DFT results

According to rev-vdW-DF2, hafnium disulfide (HfS2) [#164] (fixed PtS2 cell) has a density of states within about 0.2 eV of the Fermi energy of 0.082 states/eV per atom, a G_VRH of 58.55 GPa, a modulus of elasticity (Hill average) of 151.7 GPa, an elastic stiffness constant C11 of 192.1 GPa, an elastic stiffness constant C12 of 59.75 GPa and an elastic stiffness constant C13 of 102.7 GPa.
At the rVV10 level, C5 Fe1 Se5 [#15] shows a formation energy of 0.92 eV atom⁻¹.
According to PBEsol, CoSb2O6 [P-31m] (remark: without LO-TO splitting) has a highest-frequency Γ mode without LO–TO splitting of 618 cm^-1.
According to SevenNet-0 (machine-learned potential), BaAuPdGe2 [I-4m2] has a mean atomic volume of 22.7 Å³/atom.
According to rev-vdW-DF2, LaIrPb2 intermetallic [#63] has a mean atomic volume of 27.8 Å³/atom.
At the PBEsol level, ordered Sb0.5P0.5As2Al2 [#44] (at a pressure of 4 GPa) shows a mean atomic volume of 22.8 Å³/atom.
At the MACE-MPA-0 (machine-learned potential) level, magnesium lutetium oxide (Mg2Lu2O5) [#194] shows a formation energy of -3.25 eV atom⁻¹.
At the rev-vdW-DF2 level, Hf3Mn4Al [R-3m] shows a magnetization M of 0.60 Bohr magnetons per atom.
According to HSE06, BaAlBO3F2 [P63/m] (at 4 GPa) has a mean atomic volume of 11.6 Å³/atom. When BaAlBO3F2 (P63/m) at ambient pressure is measured, the volume is 12.12 Å³/atom (diffraction).
At the LAK level, ordered CdS0.75Te0.125Se0.125 [#6] (remark: doubtful: it includes the strain energy of another functional's geometry) shows a formation energy of -0.85 eV atom⁻¹.
At the LDA level, CrAl intermetallic [#129] shows a density of states within about 0.2 eV of the Fermi energy of 0.519 states/eV per atom, a mean Fermi speed of 3.491 10⁵ m/s, a G_VRH of 107.8 GPa, a modulus of elasticity (Hill average) of 268.5 GPa, an elastic stiffness constant C11 of 327.6 GPa and an elastic stiffness constant C12 of 107.2 GPa.
At the PBEsol level, calcium tin chloride (CaSnCl6) [#149] shows a density of 2.977 g/cm^3, an average distance from each atom to its closest neighbor of 2.489 Å, an a-axis lattice constant of 6.335 Å, a cell length c of 5.962 Å and a mean distance d_avg of the 6 nearest atoms from the Ca site of 2.742 Å.